Calculated properties

r²SCAN+D3(BJ) gives trigonal W₂Zr₂S₇Se (P3m1) an electronic density of states near the Fermi level (within about 0.4 eV) of 0.257 states/eV per atom.
HSE gives trigonal Na₂ThAs₂ (P-3m1) a unit-cell edge length a of 4.474 Å, a c of 7.592 Å, a D_calc of 5.399 g/cc, an average nearest-neighbor distance of 2.919 Å, a shortest center-to-vertex distance in the Na coordination polyhedron of 2.894 Å and a longest Na–X distance (X = first-shell neighbor) of 3.179 Å.
DFT-LDA predicts that orthorhombic VZr₂TiN₄ (Cmmm) has a theoretical E_gap of 0.0 eV.
MACE-MPA-0 (machine-learned potential) gives BaSrCa2P2O (I4mm) (+0.5% uniaxial strain along [001]) a lowest zone-centre optic mode frequency (negative when imaginary) of 75.44 cm-1.
PBEsol+SOC predicts that LaRhCo2 (R-3m) has an electronic density of states near the Fermi level (within about 0.2 eV) of 1.421 states/eV per atom, a largest local magnetic moment (spin contribution) of 1.092 μ_B and a maximum on-site orbital magnetic moment (absolute value) of 0.051 μ_B.
DFT-LDA predicts that trigonal Al₃As₂Sb (P3m1) has an electron effective mass m* of 0.09 m0.
r²SCAN gives rhombohedral BaSrLaRuO₆ (R3) (-1.5% uniaxial strain along [11-20]) (remark: not the ground state) an atomic volume of 15 Å³ per atom.
DFT-LDA predicts that NbAgCu4 (F-43m) has an electronic density of states near the Fermi level (within about 0.2 eV) of 0.448 states/eV per atom.
DFT-LDA gives Bi3O4I (P4/mmm) a formation energy from the elements of -1.5 eV/atom.
SevenNet-0 (machine-learned potential) gives monoclinic NiCu₂ (C2/m) (on the lattice of PtCu2) (remark: without LO-TO splitting) a maximum zone-center phonon frequency (no LO-TO splitting) of 179 cm-1.
r²SCAN predicts that Cd4SSeTe2 (P-42m) has a unit-cell edge length a of 6.294 Å, a c of 6.254 Å, a D_calc of 5.468 g/cc, an average nearest-neighbor distance of 2.657 Å and a mean bond length at the Cd site for 4-fold coordination of 2.723 Å.
GGA-PBEsol predicts that trigonal YAgSe₂ (P3m1) (remark: without LO-TO splitting) has a maximum zone-center phonon frequency (no LO-TO splitting) of 209 cm-1.
HSE06+D3(BJ) predicts that trigonal TiSn₂Te₆ (P-31m) has a second-order elastic constant C44 of 6.17 GPa and a VRH Poisson's ratio of 0.392.
PET-OMat-S (machine-learned potential) predicts that monoclinic Y₂O₃ (C2/m) has an atomic volume of 14 Å³ per atom. In experiments on Y2O3 (Ia-3), the volume is 14.81 Å³/atom (diffraction).
PET-OMAD-S (machine-learned potential) gives monoclinic RhAl₃ (C2/c) a Hill shear modulus of 53.74 GPa, a VRH-averaged elastic modulus E of 141.2 GPa, a VRH Poisson's ratio of 0.314, an isotropic aggregate VP of 6.127 km s⁻¹, a vt (polycrystal) of 3.193 km s⁻¹ and a Debye temperature ΘD from the average sound velocity of 436.4 K.
rVV10 gives rhombohedral Sb₂Se₂Te (R3m) (-1.2% uniaxial strain along [1-100]) an atomic volume of 30 Å³ per atom. Experimentally, unstrained Sb2Se2Te (R3m) has a volume of 28.79 Å³/atom (diffraction).
DD-PBE0 gives orthorhombic In₄AlPAs₄ (Imm2) (at 3 GPa) a theoretical smallest direct gap of 0.932 eV.
GGA-PBEsol gives BaSrLa2Au4Sn4 (C2/m) (remark: doubtful: the cell and its end members may not have kept one structure) a mixing energy relative to BaLaAu₂Sn₂ and SrLaAu₂Sn₂ in the P-3m1 structure of 3.989 meV atom⁻¹.
HSE predicts that rock-salt ScSe (Fm-3m) (+2% biaxial strain in the (001) plane) has an electronic density of states near the Fermi level (within about 0.2 eV) of 0.502 states/eV per atom, an average band velocity magnitude at EF of 8.034 10⁵ m/s, an E_strained − E_unstrained of 11.33 meV atom⁻¹ and a mean biaxial stress (tension positive) of 4.141 GPa.
GGA-PBEsol predicts that Y2In2GaN5 (R-3m) has an atomic volume of 13 Å³ per atom.
PET-OMAD-S+D3(BJ) (machine-learned potential) predicts that trigonal ordered Zn₀.₂₅Cd₀.₇₅Te (P3m1) has a formation energy from the elements of -0.3 eV/atom.
HISS gives monoclinic Nb₃Si₅As (C2) a Debye temperature ΘD from the average sound velocity of 685.9 K.
GGA-PBEsol predicts that orthorhombic PtCu₂Al₄ (Cmmm) has a Debye temperature ΘD from the average sound velocity of 434.6 K.
HSE gives rhombohedral Ga₄Al₃NAs₆ (R3m) (on the lattice of Ga4Al3NP6) a theoretical E_gap of 0.6 eV.